compound  space group  system  functional  result  experiment
AlBN2  #115  external pressure of 2.5 GPa  PBEsol  atomic volume 8.0 Å^3/atom  -
copper gallium diselenide  #156  -  LDA  atomic volume 21.2 Å^3/atom  CuGaSe2 (I-42d): volume 21.76 Å³/atom (293 K, diffraction)
LaPdZnGe2  #119  -1% biaxial strain parallel to (110)  PET-MAD-S 1.6 (machine-learned potential)  lowest Γ-point phonon frequency excluding acoustic modes (imaginary reported as negative) 28.29 1/cm  -
TaSi2C3  Imm2  -  PBEsol  atomic volume 11.5 Å^3/atom  -
BaSr2Pb3Se4S2  #5  -  r2SCAN0  atomic volume 30.0 Å^3/atom  -
magnesite (MgCO3)  R-3c  +0.75% biaxial strain in the (0001) plane  PET-OMat-S (machine-learned potential)  atomic volume 9.7 Å^3/atom  unstrained MgCO3 (R-3c): volume 9.29 Å³/atom (diffraction)
CsClF6  #166  uniaxial strain ε = +2% along [11-20]  r2SCAN+rVV10  strain energy 0.306 meV per atom; applied uniaxial stress (σ > 0 for tension) 0.284 GPa  -
MgLuPt2Al2  #164  keeping the MgLaPt2Al2 lattice  HSE12s+SOC  density of states within about 0.2 eV of the Fermi energy 0.414 states/eV per atom  -